Simulation summary

formula	space group	case	measured	method	result
tetragonal CsMgSb	P4/nmm, no. 129	temperature: 300	-	Boltzmann equation in r2SCAN	orientation-averaged phonon thermal conductivity at 300 K from r²SCAN Boltzmann transport calculations 2.15 W/mK; minimum over directions of the lattice thermal conductivity κ<sub>l</sub> at 300 K from r2SCAN Boltzmann transport 0.80 W/mK; ratio of maximum to minimum directional lattice thermal conductivity at 300 K from the Boltzmann transport equation with the r2SCAN functional 3.54; average frequency-normalised phonon linewidth at 300 K (Boltzmann transport, r2SCAN) 1.60 %; fractional contribution of intermode tunnelling to κ<sub>ph</sub> at T = 300 K from the phonon Boltzmann equation in r2SCAN 2.00 %
cubic Cu<sub>4</sub>Al	P2<sub>1</sub>3, no. 198	-	-	r²SCAN	bulk modulus K 146 GPa
hexagonal PuMg<sub>7</sub>B<sub>16</sub>	P6/mmm, no. 191	-	-	r²SCAN	formation energy -0.2 eV per atom
Mg4TeSe3	P-6m2	-	-	r²SCAN	density ρ 4.36 g/cm³; energy above the convex hull of competing phases 64 meV atom⁻¹; E<sub>coh</sub> 3.39 eV per atom
Be2GeSiP4	I-4	-	-	HSE06 with spin-orbit coupling where it matters, at 300 K	m*<sub>DOS</sub>,h (HSE06) 0.68 m₀
rhombohedral V<sub>3</sub>AuC<sub>2</sub>	R-3m, no. 166	(0001) face	-	r²SCAN	workfunction 4.9 eV
trigonal HgW<sub>2</sub>S<sub>4</sub>	P-3m1, no. 164	-	-	HSE06 with spin-orbit coupling	offset of the lowest direct bandgap above the fundamental bandgap (HSE06 hybrid functional with spin–orbit interaction) 0.00 eV; HSE06 band gap reduction due to spin-orbit coupling 0.00 eV
orthorhombic Rb<sub>2</sub>Ir<sub>3</sub>Ge<sub>2</sub>As	Cmcm, no. 63	(010) face	-	r²SCAN	workfunction 1.7 eV
Heusler Co<sub>2</sub>MnSn	-	-	volume 13.57 Å³/atom (diffraction)	r²SCAN	atomic volume 13 A^3/atom
rhombohedral Ni<sub>5</sub>Pd<sub>3</sub>	R-3m, no. 166	(0001) face, slab: large	-	r²SCAN	meta-GGA (r2SCAN) adsorption energy for *F 0.05 eV
monoclinic In<sub>3</sub>Al<sub>3</sub>SiS<sub>8</sub>	C2, no. 5	-	-	r2SCAN+rVV10	bulk modulus K 32 GPa
Sr2YFe3O8	P4/mmm	-	-	r2SCAN+U	OH adsorption free energy 1.41 eV; OER overpotential 1.06 V; reaction Gibbs energy ΔG of the OH-to-O step 2.29 eV
cubic Co<sub>4</sub>Ga<sub>3</sub>Ge	Im-3m, no. 229	-	-	r²SCAN	density ρ 9.17 g/cm³; energy above the convex hull of competing phases 45 meV atom⁻¹; E<sub>coh</sub> 4.04 eV per atom; total DOS at the Fermi energy 0.25 per eV per atom
trigonal InGa<sub>3</sub>Te<sub>4</sub>	P3m1, no. 156	-	-	r2SCAN+rVV10	bulk modulus K 25 GPa
cubic Hf<sub>4</sub>ReOs<sub>3</sub>	Im-3m, no. 229	-	-	BEEF-vdW	net spin moment 0.0 μ_B/atom
orthorhombic TiF<sub>2</sub>	Pnma, no. 62	-	-	HSE	calculated E<sub>gap</sub> 2.4 eV